DFT results

Formula; Symmetry; Case; experimental value; Method; Remark; Calculated band-gap energy [eV]
LuSc2Co3C6; C2; -; -; HSE06 hybrid DFT; -; 0.00
Zr5TaAu2; P-4m2; -; -; DFT (PBEsol); -; 0.00
Cd2HgSSe2; P3m1; -; -; PBEsol+D3(BJ); doubtful: the gap is so narrow that the bands may be crossed or inverted; 0.14
CTiV; P3m1; 3 + 3 superlattice; -; HSE06 hybrid DFT; -; 0.00
NaSnAs; P3m1; -; NaSnAs (P63mc): band gap = 0.65 eV (powder, diffuse reflectance); HSE06 hybrid DFT; -; 0.86
MgZn2WN4; I-42m; -; -; HSE06 hybrid DFT; -; 3.55
InGaAlBAs4; I-4; on the lattice of InGaAlBP4; -; SOGGA; -; 0.72
Mg2Cd3Te5; R3m; -; Cd0.6Mg0.4Te (alloy, F-43m): band gap = 2.35 eV (film, 5 K); r2SCAN meta-GGA; -; 1.66
CaTiAu2Ge; I-4m2; -; -; HISS; -; 0.00
Al4GaAs5; Imm2; -; -; OFR2; -; 1.56
Ca4La4IrRu; I4/mmm; +0.5% biaxial strain in the (001) plane; -; mBEEF; -; 0.00
WCo2; Cmcm; -; -; DFT-LDA; -; 0.00
Cs2ZnSn; Cmcm; -; -; HISS; -; 1.03
InAl3As4; P-43m; +1.6% uniaxial strain along [001]; -; HSE06 hybrid DFT; -; 2.13
AlBNP; P3m1; -3% uniaxial strain along [1-100]; -; HSE06 hybrid DFT; -; 1.77
CdZn4Se2Te3; R3m; -1% uniaxial strain along [1-100]; -; HSE06 hybrid DFT; -; 1.06
TiSnO; P3m1; -; -; PBEsol+DMFT; -; 0.00
AlSi3C3N; Pm; on the lattice of GaSi3C3N; -; HSE06 hybrid DFT; -; 3.53
ScInF6; Fm-3m; -; -; DD-r2SCANH; -; 12.25
Ga2Al2BP5; R3m; -; -; HSE06 hybrid DFT; -; 1.66
rock-salt magnesium selenide; -; -1% uniaxial strain along [111]; unstrained MgSe (zinc blende, F-43m): band gap = 4.05 eV (300 K); HSE06 hybrid DFT; -; 2.59
Ga2Al2PAs3; Fmm2; -1.5% biaxial strain in the (001) plane; -; HSE06 hybrid DFT; -; 1.86
rock-salt TiN; Fm-3m; +1% biaxial strain in the (111) plane; unstrained TiN (rock-salt (B1), Fm-3m): band gap = 0 eV (a metal, no gap); HSE06 hybrid DFT; -; 0.00
Li2InBS4; I-4; -; -; DD-RSH-CAM; -; 4.81